{"formula": "calcium nitride bromide", "sg": "R-3m, #166", "xc": "r2SCAN+rVV10, averaged at 300 K", "mean hole mass [mₑ]": 5.69}
{"formula": "CaO2Pb", "sg": "C2/c, #15", "xc": "DFT-r2SCAN", "electronic permittivity": 5.87, "lowest optical vibration [cm⁻¹]": 61, "highest vibration at Γ, with the longitudinal shift [cm⁻¹]": 512}
{"formula": "Bi5F", "sg": "I-4m2", "xc": "r2SCAN+rVV10", "computed band gap [eV]": 0.0}
{"formula": "cubic distrontium silicide", "sg": "Fm-3m, #225", "xc": "DFT-HSE06", "computed band gap [eV]": 0.8}
{"formula": "chalcopyrite lithium aluminum telluride", "xc": "r2SCAN+rVV10", "density [g/cm³]": 4.03, "energy above competing phases [meV/atom]": -56, "cohesive energy [eV/atom]": 3.41}
{"formula": "CsIn3", "sg": "I-4m2, #119", "experiment": "volume 34.77 Å³/atom (diffraction)", "xc": "DFT-r2SCAN", "volume [Å³ per atom]": 36}
{"formula": "KLaNb4O12", "sg": "Pm, #6", "xc": "DFT-r2SCAN", "formation energy [eV per atom]": -3.0}
{"formula": "Ag2O3", "sg": "Fdd2", "xc": "DFT-r2SCAN", "shear modulus [GPa]": 39, "Young's modulus [GPa]": 102}
{"formula": "CoPSr", "sg": "P63/mmc, #194", "case": "NM calculation", "xc": "DFT-r2SCAN", "volume [Å³ per atom]": 20}
{"formula": "BiLiSr", "sg": "Pnma, #62", "xc": "r2SCAN, of the electrons alone", "birefringence": 0.066, "refractive index": 3.150}
{"formula": "GaLiPd", "sg": "Pnma, #62", "xc": "DFT-r2SCAN", "density [g/cm³]": 7.23, "cohesive energy [eV/atom]": 3.45, "states at Fermi level [per eV per atom]": 0.224}
{"formula": "thorium monoarsenide", "sg": "Fm-3m, #225", "xc": "DFT-r2SCAN", "phonon-limited resistivity at 300 K along the best direction in r2SCAN [μΩ cm]": 17.45}
{"formula": "AlBe3CuPd", "sg": "R3m, #160", "xc": "phonons alone in r2SCAN, at 300 K", "mean free path of electrons at 300 K in r2SCAN [nm]": 21.1}
{"formula": "As6Mg7Sr2", "sg": "R-3, #148", "xc": "r2SCAN+rVV10", "formation energy [eV per atom]": -1.0}
{"formula": "Cu3Ga2Lu", "sg": "Cmmm, #65", "xc": "DFT-r2SCAN", "computed band gap [eV]": 0.0}
{"formula": "silver tantalate", "sg": "R-3c, #167", "xc": "DFT-HSE06", "computed band gap [eV]": 3.4}
{"formula": "skutterudite RuSb3", "xc": "DFT-r2SCAN", "remark": "the magnetic order is undecided", "largest atomic moment [μB]": 0.06, "magnetisation [T]": 0.01, "size of the spin polarisation at Fermi level [%]": 2, "lead of parallel spins over the best other order [meV per magnetic atom]": 0.0}
{"formula": "scheelite YLF", "xc": "r2SCAN+rVV10", "net magnetic moment [μB per atom]": 0.0}
{"formula": "CsGaTe2", "sg": "I4/mcm", "xc": "r2SCAN+rVV10", "remark": "without LO-TO splitting", "highest zone-center phonon frequency [cm⁻¹]": 225}
{"formula": "PtSr2", "sg": "R-3m, #166", "xc": "DFT-PBEsol", "resistivity at 300 K of a square wire 8 nm wide [μΩ cm]": 54.4}
{"formula": "F13Hf2Na5", "sg": "C2/m, #12", "xc": "DFT-r2SCAN", "formation energy [eV per atom]": -3.6}
{"formula": "C6CaLi2P", "sg": "R3m, #160", "xc": "r2SCAN+rVV10, for the best-conducting or the mean polarisation", "energy of the lowest plasmon for the best-conducting or the mean polarisation [eV]": 1.85}
{"formula": "Rh4SiP", "sg": "P4/mmm", "xc": "DFT-r2SCAN", "density [g/cm³]": 9.21, "energy above competing phases [meV/atom]": -15, "cohesive energy [eV/atom]": 5.78, "states at Fermi level [per eV per atom]": 0.43}
{"formula": "AlInO6Te", "sg": "P312, #149", "xc": "DFT-r2SCAN", "net magnetic moment [μB per atom]": 0.0}